DFT results

Ni3Cr (P4/mmm), cobalt-for-nickel substitution (next to 12 Ni), 1 out of 27
functional: PBEsol
lattice parameter a: 2.429 Å
lattice constant c: 7.108 Å
avg. dopant–NN distance (12 neighbors): 2.454 Å
volumetric strain based on volume per atom: 0.096 %

ZnSr2S3 (Pnma)
functional: r²SCAN
lattice parameter a: 8.482 Å
unit-cell edge length b: 4.073 Å
lattice constant c: 16.43 Å
experiment: a = 8.458, b = 4.069, c = 16.401 Å (powder, on the paper's own axes)

MoMgN2 (P63/mmc), hafnium-for-molybdenum substitution, Hf doping level: 5.56%
functional: r²SCAN
lattice parameter a: 2.925 Å
lattice constant c: 10.51 Å
avg. dopant–NN distance (6 neighbors): 2.177 Å
volumetric strain based on volume per atom: 0.875 %

Pt4Zr2S6AsSe5 (P3m1), middle pair
functional: r2SCAN+D3(BJ)
lattice parameter a: 7.361 Å
lattice constant c: 15.91 Å
closest separation of the As atom pair: 4.897 Å

SnS2 (C2/m), tellurium-for-sulfur substitution, 1 out of 24
functional: r2SCAN+D3(BJ)
lattice parameter a: 10.74 Å
unit-cell edge length b: 6.466 Å
lattice constant c: 6.321 Å
avg. dopant–NN distance (2 neighbors): 2.732 Å
volumetric strain based on volume per atom: 2.331 %

β-BeO, silicon-for-beryllium substitution, 1 out of 16
functional: r²SCAN
lattice parameter a: 4.717 Å
lattice constant c: 2.691 Å
avg. dopant–NN distance (4 neighbors): 1.945 Å
volumetric strain based on volume per atom: 4.738 %

TaCo3 (P63/mmc), Cu substituting for Co, 1 in 18
functional: r²SCAN
lattice parameter a: 5.127 Å
lattice constant c: 4.125 Å
avg. dopant–NN distance (12 neighbors): 2.561 Å
volumetric strain based on volume per atom: 0.527 %

GaIn7AsSb7 (P1)
functional: PBEsol
lattice parameter a: 4.541 Å
unit-cell edge length b: 4.541 Å
lattice constant c: 29.74 Å

Ni4Fe, slab model of the (100) surface, film thickness ~7 Å, {211}-oriented with respect to the parent cubic axes
functional: PBEsol
lattice parameter a: 2.453 Å
unit-cell edge length b: 6.035 Å
mean nearest-neighbour (NN) spacing: 2.398 Å
height difference Δz between the highest and lowest atoms: 6.165 Å

Pt2S3Se (P2/m)
functional: HSE06+D3
lattice parameter a: 8.076 Å
unit-cell edge length b: 3.573 Å
lattice constant c: 8.130 Å
mass density: 8.117 g/cm^3
mean nearest-neighbour (NN) spacing: 2.389 Å
conventional unit-cell parameter β: 99.63 °

Sc2Mn3Al (R-3m), Lu substituting for Sc, 1 in 8
functional: r²SCAN
lattice parameter a: 4.882 Å
lattice constant c: 12.77 Å
avg. dopant–NN distance (16 neighbors): 2.979 Å
volumetric strain based on volume per atom: 0.828 %

In3Au3Sb (R-3), cadmium-for-indium substitution, 1 out of 12
functional: PBEsol
lattice parameter a: 8.303 Å
lattice constant c: 16.73 Å
avg. dopant–NN distance (5 neighbors): 2.879 Å
volumetric strain based on volume per atom: -0.591 %

hexagonal WSi2 (P6222), strontium-for-tungsten substitution, 1 out of 9
functional: r²SCAN
lattice parameter a: 4.700 Å
lattice constant c: 6.619 Å
avg. dopant–NN distance (10 neighbors): 2.764 Å
volumetric strain based on volume per atom: 5.271 %

Ir2Ti2Y, slab model of the (100) surface, thickness: approx. 8 Å, indexing: ordered cell
functional: PBEsol
lattice parameter a: 4.196 Å
unit-cell edge length b: 10.66 Å
mean nearest-neighbour (NN) spacing: 2.526 Å
height difference Δz between the highest and lowest atoms: 6.316 Å

VTi3N4 (Cmmm), manganese-for-vanadium substitution, 1 out of 4
functional: r²SCAN
remark: doubtful: the cells may be in different spin or electronic states, so their differences needn't come from the stated change
lattice parameter a: 5.968 Å
unit-cell edge length b: 8.437 Å
lattice constant c: 2.999 Å
avg. dopant–NN distance (6 neighbors): 2.159 Å
volumetric strain based on volume per atom: 1.973 %

Ag2HgSnSe4 (Pmn21), Au substituting for Hg, 1 in 4
functional: r²SCAN
lattice parameter a: 8.354 Å
unit-cell edge length b: 7.505 Å
lattice constant c: 7.095 Å
avg. dopant–NN distance (4 neighbors): 2.644 Å
volumetric strain based on volume per atom: -1.357 %

NbCo9Al2 (P4/mmm)
functional: PBEsol
lattice parameter a: 3.619 Å
lattice constant c: 10.25 Å

Nb3Sb2Te5 (I-43m), phosphorus-for-tellurium substitution (4-fold site), 1 out of 20
functional: r²SCAN
lattice parameter a: 9.858 Å
avg. dopant–NN distance (4 neighbors): 2.792 Å
volumetric strain based on volume per atom: -1.105 %

Al2In3As5 (C2/m)
functional: r²SCAN
lattice parameter a: 13.02 Å
unit-cell edge length b: 3.881 Å
lattice constant c: 9.655 Å
mass density: 6.090 g/cm^3
mean nearest-neighbour (NN) spacing: 2.692 Å
conventional unit-cell parameter β: 120.2 °

Mo2W4Ta3 (P-3m1)
functional: r²SCAN
lattice parameter a: 4.536 Å
lattice constant c: 8.289 Å

Al2CaS4 (I422), potassium-for-calcium substitution, 1 out of 4
functional: r²SCAN
lattice parameter a: 7.340 Å
lattice constant c: 5.906 Å
avg. dopant–NN distance (8 neighbors): 3.224 Å
volumetric strain based on volume per atom: 3.256 %

W2S3Te, bismuth-for-tungsten substitution (next to 5 S and 1 Te) in a sheet, 1 out of 12
functional: HSE06
lattice parameter a: 3.329 Å
unit-cell edge length b: 5.739 Å
height difference Δz between the highest and lowest atoms: 3.569 Å
avg. dopant–NN distance (6 neighbors): 2.774 Å
relative change in area per atom: 5.384 %

NbAlSr2O6 (Fm-3m), gold-for-aluminum substitution, 1 out of 4
functional: r²SCAN
lattice parameter a: 7.879 Å
avg. dopant–NN distance (6 neighbors): 2.090 Å
volumetric strain based on volume per atom: 3.571 %

Fe2NiB (Pnma)
functional: PBEsol
lattice parameter a: 5.273 Å
unit-cell edge length b: 6.503 Å
lattice constant c: 4.347 Å
mass density: 8.074 g/cm^3
mean nearest-neighbour (NN) spacing: 2.037 Å
smallest interatomic separation: 2.013 Å

Co3Rh (P63/mmc), iridium-for-cobalt substitution, 1 out of 18
functional: PBEsol
lattice parameter a: 5.102 Å
lattice constant c: 4.071 Å
avg. dopant–NN distance (12 neighbors): 2.554 Å
volumetric strain based on volume per atom: 1.264 %

Hf2Ge (I4/mcm), iridium-for-hafnium substitution, 1 out of 16
functional: r²SCAN
lattice parameter a: 6.520 Å
lattice constant c: 5.316 Å
avg. dopant–NN distance (15 neighbors): 3.171 Å
volumetric strain based on volume per atom: -1.877 %

MgBa2H6 (Fm-3m)
functional: HSE06
lattice parameter a: 8.072 Å
mass density: 3.852 g/cm^3
mean nearest-neighbour (NN) spacing: 2.131 Å
smallest interatomic separation: 1.924 Å

Ti3AlC (Pm-3m), Nb substituting for Ti, 1 in 24
functional: r²SCAN
lattice parameter a: 4.172 Å
avg. dopant–NN distance (2 neighbors): 2.157 Å
volumetric strain based on volume per atom: 0.379 %

AuCs2H5 (I4mm), barium-for-cesium substitution, 1 out of 8
functional: r²SCAN
lattice parameter a: 6.148 Å
lattice constant c: 9.240 Å
avg. dopant–NN distance (10 neighbors): 2.935 Å
volumetric strain based on volume per atom: -5.654 %

Al4In4P7As (Pm), germanium-for-indium substitution (site 3 of 4), 1 out of 8
functional: r²SCAN
lattice parameter a: 6.997 Å
unit-cell edge length b: 4.016 Å
lattice constant c: 13.36 Å
avg. dopant–NN distance (4 neighbors): 2.475 Å
volumetric strain based on volume per atom: -0.834 %

Pd9VNb2 (P4/mmm), tungsten-for-niobium substitution, 1 out of 4
functional: r²SCAN
lattice parameter a: 3.933 Å
lattice constant c: 11.74 Å
avg. dopant–NN distance (12 neighbors): 2.767 Å
volumetric strain based on volume per atom: -0.400 %

Pt2LaB2C (I4/mmm)
functional: r²SCAN
lattice parameter a: 3.883 Å
lattice constant c: 10.75 Å
mass density: 11.53 g/cm^3
mean nearest-neighbour (NN) spacing: 1.961 Å
smallest interatomic separation: 1.484 Å
experiment: a = 3.868 Å